Simulation summary

r²SCAN+U run on tetragonal SrCrO2 [P4/mmm, tetragonal] finished: V/N = 13.6 Å³ per atom
r²SCAN run on hexagonal Ti3O [P6222, hexagonal] finished: V/N = 13.6 Å³ per atom [experiment: Ti3O (P-31c): volume = 13.72 Å³/atom (diffraction)]